Simulation summary

[PET-OMat-S (machine-learned potential)] V6MnIn (No. 200), Zn on the Mn site, 1 in every 4 substituted: substitution energy = 0.12 eV
[r2SCAN+rVV10] FeAlGe (No. 131): density of states within about 0.4 eV of the Fermi level = 0.600 states/eV per atom
[HSEsol] gamma-indium(II) selenide (No. 160), Li on the In site (site 1 of 2), doped with 12.5% lithium: calculated widest gap near the Fermi level = 0.393 eV, calculated gap between filled and empty levels = 0.393 eV; vs experimental value: undoped InSe (R3m): band gap = 1.35 eV (at an unstated temperature, from exciton peaks in transmission)
[HSE06 hybrid DFT] CaMgAgGa (No. 216), Cd on the Ag site, 1 in every 8 substituted: substitution energy = -0.08 eV
[HSE06 hybrid DFT] Ti3SiO8 (No. 6), neutral O vacancy defect (site 5 of 8), 24 atoms per supercell: calculated widest gap near the Fermi level = 2.758 eV, calculated gap between filled and empty levels = 1.532 eV
[DFT (PBEsol)] Mg2Y3In(11-20) slab (No. 164), slab thickness = 10.6 Å: surface energy = 1.08 J/m2
[vdW-DF-cx] CoAuIn(11-20) slab (No. 156), slab thickness = 8.9 Å: net moment = 0.48 μB/atom
[mBEEF] Re2SSeTe2 (P-1), sheet, 2 layers: ionization energy = 5.24 eV